HSE06 on r²SCAN geometries run on In-Ga-Zn oxide (amorphous, 1:3:2 metal atomic ratio), O atom (bonded to 1 In, 1 Ga and 1 Zn; 3.19 Å from the defect) at an O vacancy (charge 0; the missing O was bonded to 2 Ga and 1 Zn; nearest metals Ga at 1.5 Å, Ga at 1.8 Å, Zn at 2.7 Å, Ga at 3.4 Å and Zn at 3.5 Å) (remark: such values missed their lab check; a learned potential made the glass) finished: nuclear quadrupole coupling constant C_Q of ¹⁷O = 4.15 MHz
r2SCAN run on amorphous In-Ga-Zn oxide (In:Ga:Zn = 3:1:2), O atom (bonded to 2 In and 1 Ga; 1.69 Å from the defect) at interstitial H (charge -1; as a hydroxyl; nearest metals Zn at 2.3 Å, Ga at 2.4 Å, Zn at 2.7 Å, In at 2.8 Å and Ga at 2.8 Å) (remark: such values missed their lab check; a learned potential made the glass; it may ionize in a larger cell; metals trap two of the electrons, and in HSE06 such forms are almost never as stable as charge +1; includes a lasting rearrangement of the glass) finished: nuclear quadrupole coupling constant C_Q of ¹⁷O = 4.21 MHz, electric field gradient asymmetry parameter = 0.41
harmonic transition-state theory on RPBE//rev-vdW-DF2 run on elementary step MoF2* + * → MoF* + F* on Mo(111) finished: log10(kf/s⁻¹) at 200 °C = 10.7, log10(kf/s⁻¹) at 300 °C = 11.1, log10(kf/s⁻¹) at 400 °C = 11.4, base-10 logarithm of the per-site reverse rate constant in s⁻¹ at 300 °C and unit coverages = 10.7
LAK run on O site occupied by C in a stack of amorphous Al2O3 between two Mo(110) contacts with an extra 6.2 O per nm², in amorphous Al2O3, 8.9 Å from the outermost electrode layer at interface 1, site with 3 Al nearest neighbours, areal density 8.9×10¹³ cm⁻² (remark: one site in one model; a lone defect's would differ; not checked against measurements) finished: E_form at the electrode EF vs. graphite and molecular O2 = 8.03 eV
RPBE ΔSCF on r²SCAN+rVV10 geometries run on bare TiN(100), O atom (bonded to C, and to Ti of the surface; O-C 1.17 Å, O-surface Ti 2.50 Å) of intact adsorbed tricarbonyl(2,3-dimethylbutadiene)ruthenium, coverage 0.86 per nm² (remark: not checked against measurements) finished: O 1s core-electron binding energy shift (ΔCEBE) relative to O attached to C in an isolated Ru(dmbd)(CO)3 molecule, after adding the adsorbate-free slab's work function = -3.08 eV
PBEsol on HSE06 geometries run on HfO2/SiO2 on (001) Si0.75Ge0.25 coherently strained to silicon, model's 13 Si atoms bonded to four O in the amorphous SiO2 on the channel's upper face in a stack (remark: atoms' shifts narrowly missed their lab check; one small model of the interface; the alloy is an ordered stand-in; the frozen core made Si's shifts 12% too large in test molecules; includes this model's interface dipole) finished: mean initial-state Si 2p binding energy shift relative to the average in the Si0.75Ge0.25 interior = 1.37 eV, lowest initial-state Si 2p BE shift with respect to the average line position in the Si0.75Ge0.25 interior = 0.93 eV, maximum Si 2p BE shift in the initial-state approximation, referenced to the mean BE inside the Si0.75Ge0.25 = 1.77 eV
r²SCAN-D4//ωB97X-D3(BJ) run on gas-phase dissociation iPrCpH → C7H9 (SMILES C[CH]C1=CC=CC1) + CH3, parent molecule: 1-isopropylcyclopentadiene (remark: not checked against measurements) finished: BDE at 0 K = 2.38 eV
CCSD(T)//ωB97X-D3(BJ) run on GaCl2 + H2O dissociation channel of the isolated GaCl2(OH2) molecule (remark: not checked against measurements) finished: BDE at 0 K = 0.58 eV
HSE06 (relaxed in HSE06) run on doubly H-occupied O vacancy in amorphous InGaZnO4 (remark: a learned potential made the glass; not checked against measurements; the RPA puts such levels lower in energy; some of its traps are shallow in r2SCAN, and may ionise in a larger cell) finished: standard deviation over sites of the Fermi level at which charge states +2 and 0 have equal formation energy = 0.22 eV, standard deviation among sites of the charge-state transition level (+2/0), after any energetically downhill hop in either charge state = 0.28 eV
harmonic transition-state theory on optB88-vdW//rev-vdW-DF2 run on the reaction CHCHCHC* → CCHCHC* + H* on Al-terminated θ-CuAl2(001) (remark: the same calculation in rev-vdW-DF2 missed its lab check on barriers) finished: log10(kf/s⁻¹) at 200 °C = 1.1, log10(kf/s⁻¹) at 300 °C = 3.2, log10(kf/s⁻¹) at 400 °C = 4.8, base-10 logarithm of the per-site reverse rate constant in s⁻¹ at 300 °C and unit coverages = 5.6
RPBE run on Ga (Cmce), a < c < b finished: unit cell dimension a = 4.644 Å, b lattice parameter = 7.840 Å, lattice constant c = 4.640 Å; vs expt.: a = 4.511, b = 7.645, c = 4.517 Å (diffraction, on the paper's own axes)
transition-state theory on optB88-vdW//r²SCAN+rVV10 run on Si(100)-(2×1), with one H on each dimer atom, reaction Si-H* + RuCpEt(CO)2 → Si-Et* + RuH(C5H5)(CO)2 (RuCpEt(CO)2 = dicarbonyl(cyclopentadienyl)(ethyl)ruthenium), 1.18 nm² cell, gas at 10 Pa (remark: r2SCAN+rVV10 missed its lab check on sticking probabilities; a lower path may exist; with estimated vibrations) finished: common logarithm of the forward reaction rate coefficient (per second, from the adsorbed state) at 250 °C = -6.6
r²SCAN+rVV10 run on coincidence interface of C54 TiSi2(001) with two sheets of graphene, matched at 1:4 surface cells, rotated by 0.1°, graphene strained by -2.8% and -3.4%, with a the shortest axis and c the longest (remark: not checked against measurements; an idealized interface; the partner is strained, as a thick film wouldn't be; a lower structure may exist) finished: cleavage energy within the TiSi2, with the interfacial TiSi2 layer remaining attached = 3.76 J/m^2
ωB97M-V/SMD//B3LYP-D4 run on second transition state in the aqueous cleavage of the Si-O bond of Si(CH(CH3)2)(OH)2-OSiH3 (a cluster model of a low-k film or a silane's monolayer) by HF with H3O⁺, 3 further explicit waters, etchant at 1 mol/L, its parts already together, associative path; at this point: H transfer finished: Wiberg bond index of the Si–O bond to the leaving group = 0.46, IAO partial charge of the central Si = 1.81 e, net atomic charge of the leaving O from IAO population analysis = -0.88 e
r2SCAN run on In-Ga-Zn oxide (amorphous, 4:2:3 metal atomic ratio), O atom (bonded to 2 In and 1 Zn; to 3 In and 1 Zn without the defect; 1.51 Å from the defect) at interstitial H (charge +1; as a hydroxyl; nearest metals Zn at 2.2 Å, Zn at 2.6 Å, In at 2.6 Å, In at 2.7 Å and In at 2.8 Å) (remark: not checked against measurements; a learned potential made the glass; without the cell's charged background, about 0.2 eV higher per unit of positive charge; with the core hole its sign may differ) finished: O 1s BE shift (initial state only) vs. mean O BE of the defect-free film = -0.12 eV, initial-state ΔBE(O 1s) vs. the same atom without the defect = 0.15 eV
r2SCAN run on 3C-SiC (F-43m), Ba on C's site, charge +4 finished: isotropic on-site force constant of Ba = 9.6 eV/Å²
r²SCAN with HSE06 band edges run on C (Fd-3m), scandium substitutional (ScC) (remark: less sure for a partly filled d or f shell; a charge may not be stable; an unsure finite-size correction; the host's gap may be too narrow; this method missed its lab check) finished: trap level Et − Ev (+1/+2) = 0.03 eV, trap depth Ec − Et (+1/+2) = 5.27 eV
DD-r²SCAN run on sinoite (Si2N2O), boron substitutional on silicon (BSi), lowest-energy configuration for each charge state (remark: the supercell may bias an open shell's anisotropy; not checked against measurements) finished: lowest principal value of the elastic dipole tensor for q = +1, EF = E_VBM (positive = expansive) = -14.6 eV, intermediate principal component of the defect elastic dipole in charge state +1, Fermi energy at the valence-band maximum, positive for a defect that expands the host = -8.0 eV, largest principal value of the elastic dipole tensor in charge state +1 with the Fermi level at the VBM (positive for lattice expansion) = -6.9 eV
r2SCAN run on Ca_i in a-C:H with 36 at.% H, mean over the most stable site of each cell (remark: not checked against measurements; the glass is a bond-switching model; charge or spin leaves the guest in some cells; an electronic state is unsure) finished: trap level Et − Ev (0/+1) = 1.47 eV
ωB97M-V//ωB97X-D3(BJ) run on O-transfer channel of the gas-phase VOCl3 + CO reaction leading to VCl3 + CO2 (remark: this method missed its lab check on activation energies; spin-contaminated; part of the path wasn't followed, so the barrier may be higher) finished: enthalpy of activation at 298 K measured from the separated reactants along the singlet path = 150.8 kJ/mol
rev-vdW-DF2 run on CuCl on Cu(111) finished: shortest bond from adsorbate Cu to surface Cu = 2.38 Å, d_min(Cl–Cu), adsorbate Cl to surface Cu = 2.40 Å, Cu-Cl bond length of the adsorbed species = 2.21 Å
LAK with a full core hole on r²SCAN geometries run on In-Ga-Zn oxide (amorphous, 1:1:2 metal atomic ratio), O atom (neighbours Zn at 2.03 Å (which has 4 O), Zn at 2.11 Å (4 O), In at 2.11 Å (6 O), In at 2.32 Å (6 O)), sample 4, generated by quenching, no defect introduced, smeared by 1 eV, energy axis anchored to the peak position measured for ZnO (remark: such values missed their lab check; a learned potential made the glass) finished: O K-edge onset energy (σ = 0.25 Mb) = 531.45 eV, O K-edge absorption centroid position in the 528–548 eV window = 538.07 eV, photon energy of the 1st of 4 absorption maxima at the oxygen K edge = 533.4 eV, O K-edge photoabsorption peak location (no. 2 of 4) = 536.9 eV, oxygen K-edge NEXAFS peak position (3rd peak out of 4) = 540.1 eV, X-ray absorption peak energy Ep (O K edge, 4th of 4 peaks) = 545.5 eV
binary-encounter-Bethe (BEB) theory on Hartree-Fock orbitals with an ωB97M-V threshold run on gaseous Ni(CO)2(SMe2), name: dicarbonyl(dimethyl sulfide)nickel (remark: not checked against measurements; its ionization threshold is unsure; Hartree-Fock's electronic state may differ from DFT's) finished: total electron-impact ionization cross section at 8 eV = 0.0794 Å², total electron-impact ionization cross section at 10 eV = 0.291 Å², total electron-impact ionization cross section at 12 eV = 0.702 Å², total electron-impact ionization cross section at 15 eV = 1.58 Å², total electron-impact ionization cross section at 20 eV = 4.24 Å², total electron-impact ionization cross section at 30 eV = 9.38 Å²
r2SCAN run on monoclinic HfO2 (P21/c), Co on Hf's site, net spin 3 μB at charge +2 and 2 μB at charge +1, in a metastable form at charge +1 (remark: the same atoms are lower as another defect; the spin is unsure; one charge would lose its carrier to a band; the host itself traps this carrier about as well; this method missed its lab check) finished: trap level Et − Ev (+1/+2) = -0.01 eV, trap depth Ec − Et (+1/+2) = 4.60 eV
HISS run on oxygen vacancy (V_O) close to the interface between amorphous HfO2 and amorphous InGaZn4O7, d = 0.9 Å from interface 2 into a-InGaZn4O7, first shell 1 Hf / 1 In / 2 Zn (remark: one site in one model; a nearby site is lower; a lower state of another sort isn't counted; not converged with the cell's size; a lower structure may be missing; the same calculation in HSE06 missed its lab check) finished: effective correlation energy U (negative for negative-U behavior), charge state +1 = 0.14 eV
transition-state theory on RPBE//r²SCAN+rVV10 run on otherwise H-saturated Si(110), reaction AsH3(g) → AsH2* + H* (dissociative adsorption) at two bonded surface atoms (bare Ge and bare Ge), surface cell area 1.25 nm² (remark: r2SCAN+rVV10 missed its lab check on barriers) finished: log10(rate/s⁻¹) per free site from the gas at 1 Torr, 400 °C = -2.5, log10(rate/s⁻¹) per free site from the gas at 1 Torr, 600 °C = -1.3, log10(rate/s⁻¹) per free site from the gas at 1 Torr, 800 °C = -0.5, log10(rate/s⁻¹) per free site from the gas at 1 Torr, 1000 °C = 0.1
PBEsol run on diffusion of the Al vacancy along the coincidence interface of RuAl(110) with Ti-terminated TiN(111), 13:21 coincidence cell, rotation angle 11.3°, TiN strained by 1.7% and -1.2% (remark: the same calculation in r2SCAN missed its lab check; an idealized interface) finished: migration energy along [001] = 2.62 eV, migration energy along [1-10] = 2.62 eV
HSE06 run on interstitial N in a stack of monoclinic HfO2(010) between Pt(111) electrodes, 1.2 Å from the electrode's outer plane at interface 1, 9.4×10¹³ per cm² (remark: one site in one model; run without spin; only its sign was checked against measurements) finished: shift in electron barrier height (positive if the EWF increases) = 0.05 eV
RPBE run on W (Im-3m), relaxed (112)[-1-11] shear, constant hydrostatic P = 4 GPa, stress and strain measured from the pressurized state (remark: not checked against measurements) finished: theoretical strength in shear τth (first local maximum of the Cauchy stress) = 17.4 GPa, γ_eng at τ_peak = 17.5 %
scalar-relativistic MP2 run on an isolated pair of neutral Cr and Nb atoms, lowest electronic state found, classical scattering by the repulsive part of the potential, by centre-of-mass energy (remark: not checked against measurements; less sure, as one determinant describes the pair poorly; far from CCSD(T), as second order isn't enough) finished: σMT(E = 100 eV) = 3.48 Å², σMT(E = 300 eV) = 2.33 Å², σMT(E = 1000 eV) = 1.34 Å², σMT(E = 3000 eV) = 0.684 Å²
HSE06 on r²SCAN+rVV10 geometries run on wurtzite Al0.75Sc0.25N with Gd on 8.33% of the cation sites, stress-free, one quasi-random Al32Sc12Gd4N48 cell, lowest unconstrained path found for polarization reversal in 48 formula units (remark: not checked against measurements) finished: polarisation switching barrier = 60.6 meV per formula unit
B2GP-PLYP-D3(BJ)//ωB97X-D3(BJ) run on gaseous Zr(NMe2)2, name: bis(dimethylamido)zirconium (remark: a ground state's spin is unsure) finished: singlet-to-triplet electronic energy change = 0.05 eV